Calculated properties

When ordered Mo0.75W0.25S3 [Cm, No. 8] is calculated with HSE06, the calculated min. direct gap is 1.381 eV and the median ħω of optical transitions is 4.006 eV.
When Pd9InSn2 [P4/mmm] is calculated with MVS, the R at 589 nm is 69.58 %, the n(589 nm) is 2.557, the k at 589 nm is 4.579, the n(193 nm) is 1.343 and the k at 193 nm is 1.483.
We ran HSE06+D3 on ε-InSe (+3.6% uniaxial strain along [11-20]) and found that its calculated E_gap is 0.94 eV. In the lab, unstrained InSe (P-6m2) shows a band gap of 1.31 eV (4 K, near-band-edge photoluminescence peak).
When Al2GaAs3 [P3m1, No. 156] is calculated with PBEsol, the θD from the mean sound velocity is 355.5 K.
When Zr3AlN [Cmcm] (+3% uniaxial strain along [010], other dimensions held) is calculated with HSE06, the calculated E_gap is 0.00 eV.
When BiPbTe3 [P-31m, No. 162] is calculated with rev-vdW-DF2, the cell volume per atom is 36.4 A^3/atom.
When SnNiLaGe2 [I4mm, No. 107] is calculated with rMS-RPBEl, the calculated E_gap is 0.00 eV.
When Cu7Hg3 [C2/m, No. 12] (+3% uniaxial strain along [001], other dimensions held) is calculated with PET-OMAD-S (machine-learned potential), the strain energy per atom is 6.315 meV atom⁻¹ and the uniaxial stress (+ tensile, − compressive) is 4.510 GPa.
When W2Si [P-31m] (+1% biaxial strain in the (0001) plane) is calculated with PBEsol, the cell volume per atom is 17.5 A^3/atom.
We ran r²SCAN on Cu2PdSi [I-4m2, No. 119] and found that its cell volume per atom is 12.5 A^3/atom.
We ran LAK on PtSnSSe3 [Cm, No. 8] and found that its strong optical absorption onset E_onset at 10 μm⁻¹ is 1.743 eV, its R at 589 nm is 37.41 %, its n(589 nm) is 3.753, its k at 589 nm is 1.181, its n(193 nm) is 2.284 and its k at 193 nm is 1.898.
When VTiS2Se2 [P-3m1, No. 164] (on the lattice of HfVS2Se2) is calculated with rMS-RPBEl, the electronic density of states near the Fermi level (within about 0.2 eV) is 0.401 states/eV per atom, the DOS spin polarization near EF is 60.89 % and the maximum local spin moment is 1.421 μ_B.
We ran HSE06+BSE on C6H4F4Cl2N2 [P-1, No. 2] and found that its exciton binding energy (lowest direct state) is 3.213 eV and its energy of the lowest optically active exciton is 3.730 eV.
We ran HSE06 on SnMnNa2O4 [P2/m, No. 10] (spins ferromagnetic) and found that its magnetization M is 0.62 Bohr magnetons per atom.
We ran r²SCAN on Tl2TeO4 [I4/mmm, No. 139] and found that its harmonic mean of the directional hole effective masses is 0.880 m0, its polycrystalline shear modulus in the Voigt-Reuss-Hill approximation is 22.89 GPa, its polycrystalline Young's modulus (Hill) is 59.33 GPa, its elastic constant C11 is 186.2 GPa and its elastic constant C12 is 11.38 GPa.
We ran r²SCAN+rVV10 on PtSCl2 [P-1, No. 2] (-2.4% biaxial strain in the (100) plane) and found that its calculated E_gap is 2.05 eV.
We ran PBEsol on AlRu2Lu3 [P4/mmm, No. 123] (-2.4% biaxial strain in the (001) plane) and found that its electronic density of states near the Fermi level (within about 0.2 eV) is 0.526 states/eV per atom, its strain energy per atom is 12.57 meV atom⁻¹ and its average in-plane normal stress (+ tensile, − compressive) is -4.258 GPa.
We ran vdW-DF-C09 on CaS2 [Pna2_1, No. 33] and found that its θD from the mean sound velocity is 345.9 K.
We ran DD-r²SCANH on CO2 [Pbcn, No. 60] (at 4.5 GPa) and found that its calculated E_gap is 11.62 eV.
We ran LDA on TiSiO4 [I4_1/a, No. 88] (+4.5% uniaxial strain along [110], other dimensions held) and found that its calculated E_gap is 2.21 eV.
When InGa4P3Bi2 [R3m] is calculated with MACE-MPA-0 (machine-learned potential), the B0 is 54 GPa.
When C6F8O4 [P-1, No. 2] (at 4.5 GPa) is calculated with HSE06+D3(BJ), the calculated E_gap is 4.37 eV.
When LuCoAl4 [Cmcm] (on the lattice of LaCoAl4) is calculated with PBEsol, the electronic density of states near the Fermi level (within about 0.4 eV) is 0.409 states/eV per atom.
We ran PBEsol on NbCu4 [R-3m] and found that its electronic density of states near the Fermi level (within about 0.2 eV) is 0.444 states/eV per atom.